crystal, symmetry, case, lab value, method, remark, calculated E_gap [eV]
AgAsCu2Te4, I-42m, "(001) biaxial strain, ε = +0.8%", -, r2SCAN+D3(BJ), -, 0.00
AlNbO4 (aluminum orthoniobate), Cmmm, -, -, Hartree-Fock, -, 11.59
alpha-Sn, Fd-3m, -3% uniaxial strain along [110], "unstrained Sn (α, Fd-3m): band gap = 0.0 eV (0 K)", hybrid DFT (HSE06), doubtful, 0.29
BaAgSeF, P4/nmm, -, -, DD-RSH-CAM, -, 2.82
N2VZr, P-6, -, -, HISS, -, 0.00
AlSb, P42/mnm, "-1.5% uniaxial strain along [110], other dimensions held", unstrained AlSb (F-43m): band gap = 1.65 eV (300 K), GLLB-SC, -, 1.46
SiGe7, P-4m2, -2% uniaxial strain along [110], -, HISS, -, 0.94
AsCsH2, Amm2, -, -, r2SCAN-L, -, 1.55
CdTe7Zn6, R3m, -, -, DD-r2SCANH, -, 2.18
AlBP2, Pmn2_1, +0.8% axial strain in the [001] direction, -, M11, -, 5.50
In3Au4Sn, Im-3m, on the lattice of Mg3Au4Sn, -, DFT (r2SCAN), -, 0.00
Rh3Y2Zn, R-3m, -, -, r2SCAN+SOC, -, 0.00
VB4, Immm, -, -, AM05, -, 0.00
AsClHg3I2, Pm, -, -, B3PW91, -, 1.30
STe2Zn3, Cmc2_1, -, -, vdW-DF-C09, -, 1.53
GaInO7Zn4, P6_3/mmc, "ε_biax = -3.6% in the (11-20) plane, all other strains zero", "GaInO7Zn4 (amorphous): optical gap = 2.85 eV (298 K, nominal target composition, film Zn content differs, Tauc plot)", hybrid DFT (HSE06), -, 3.00
AlBiCdTe, R3m, -, -, r2SCAN+D3(BJ), -, 0.37
CaAl2Si2-type As2BaCd2, -, under 1 GPa pressure, "As2BaCd2 (P-3m1) at ambient pressure: band gap = 0.73 eV (powder, photoluminescence)", r2SCANh, -, 1.21
NaIrTe2, P63/mmc, -1.5% biaxial strain in the (0001) plane, -, DFT (r2SCAN), -, 0.76
Bi2O2S (bismuth oxysulphide), P-3m1, "(0001) biaxial strain, ε = -1%", -, hybrid DFT (HSE06), -, 2.38
Ag3NaS4Ti, P-43m, -, -, DFT (PBEsol), -, 1.41
ZrWS2Te2, P3m1, on the lattice of TiWS2Te2, -, DFT (r2SCAN), -, 0.00
Mn2Ge, P63/mmc, +0.5% biaxial strain in the (0001) plane, -, hybrid DFT (HSE06), -, 0.00
O4Sn3Sr, P-62c, cell parameters taken from BaSn3O4, -, DD-r2SCANH+SOC, -, 3.27